crystal & symmetry & case & experimental value & functional & remark & result \\
\hline
NaVI3 & P63/mmc & - & - & HSE06 hybrid DFT & not the ground state; without LO-TO splitting & highest optical phonon frequency at Γ 234 cm^-1 \\
ScZn2 & P-62m & - & - & SCAN+rVV10 & doubtful: the cell isn't fully relaxed & electronic density of states near the Fermi level (within about 0.2 eV) 0.419 states/eV per atom \\
W2Cr3Fe & Amm2 & on the lattice of W2Cr3Mo & - & DFT (PBEsol) & - & lowest Γ-point phonon frequency excluding acoustic modes (imaginary reported as negative) 115.0 cm^-1 \\
BeO (beryllium monoxide) & P42/mnm & uniaxial strain ∥ [100]: +3% & - & r²SCAN+D3(BJ) & - & strain energy per atom 5.628 meV atom⁻¹; applied uniaxial stress (σ > 0 for tension) 8.671 GPa \\
B1 lead monoselenide & - & +0.5% biaxial strain parallel to (110) & - & vdW-DF-cx & - & strain energy per atom 0.463 meV atom⁻¹; avg. in-plane stress (+ = tension) 0.491 GPa \\
BiP3O4F4 & P1 & - & - & HSE06+D3(BJ) & - & lowest Γ-point phonon frequency excluding acoustic modes (imaginary reported as negative) 49.77 cm^-1 \\
WMo & Fd-3m & - & - & GAM & - & atomic volume 15.8 A^3/atom \\
HfTi2Au2NiAl3 & Amm2 & - & - & DFT (PBEsol) & doubtful & electron-phonon resistivity at 300 K 152.4 μΩ-cm \\
15R-zinc monosulfide & R3m & - & volume = 19.85 Å³/atom (15-layer polytype, diffraction) & AM05+U & - & atomic volume 18.9 A^3/atom \\
YIrCoSi2 & I-4m2 & on the lattice of CaIrCoSi2 & - & DFT (PBEsol) & - & electronic density of states near the Fermi level (within about 0.2 eV) 0.429 states/eV per atom; Drude plasma energy ħω_p averaged over directions 4.028 eV; Drude ħω_p (ab-plane component) 3.426 eV; Drude ħω_p (c-axis component) 5.020 eV; mean ρ0 × λ over crystal directions 15.79 10⁻¹⁶ Ω m²; ρ0λ within the basal plane 19.65 10⁻¹⁶ Ω m² \\
Al6NP4As & P3m1 & - & - & LC-ωPBE & - & computed energy gap 5.72 eV \\
Mg4IrCu & I422 & at 5 gigapascals & - & r2SCAN meta-GGA & - & atomic volume 16.9 A^3/atom \\
CaSrSeTe & R3m & - & - & DFT (PBEsol) & - & E_f -1.85 eV per atom \\
Ag2CdSnS2Se2 & Fmm2 & - & - & BEEF-vdW & - & atomic volume 27.8 A^3/atom \\
CdCN2 & I-42d & on the lattice of ZnCN2 & - & r2SCAN meta-GGA & doubtful: a control may not isolate what it is meant to, or may not be quite as described & mean electronic dielectric constant ε∞ 4.005 \\
HfSnO4 & Cmmm & - & - & DFT (PBEsol) & - & Hill-averaged shear modulus GH 97.05 GPa; VRH Young's modulus 252.1 GPa; VRH Poisson's ratio 0.299; polycrystalline longitudinal sound velocity 6.451 km/s; transverse wave speed cT in a polycrystalline solid 3.457 km/s \\